DFT results

[r2SCANh] double perovskite LiBa2ReO6: energy of formation = -2.57 eV/atom
[DFT-r2SCAN] LaTiNbO6 (space group C2): density = 5.27 g/cm³, energy above competing phases = 14 meV/atom, cohesive energy = 6.95 eV/atom
[vdW-DF-cx] PbBr2 (space group R-3m): volume = 35.4 Å³/atom; vs measured: PbBr2 (Pnma): volume = 30.34 Å³/atom (diffraction)
[DFT-r2SCAN] UPS (space group P4/nmm): energy of formation = -1.48 eV/atom
[DFT-r2SCAN] BaTi2N2Se2 (space group Immm): net moment = 0.00 μB/atom
[DFT-PBE] V5GaAl2 (space group Pmm2): energy of formation = -0.18 eV/atom
[DFT-r2SCAN] Sc4Os7As6 (space group Im-3m): bulk modulus = 208 GPa
[r2SCAN+rVV10] AgPbAsSe3 (space group Cm): density = 7.16 g/cm³, energy above competing phases = 53 meV/atom, cohesive energy = 3.17 eV/atom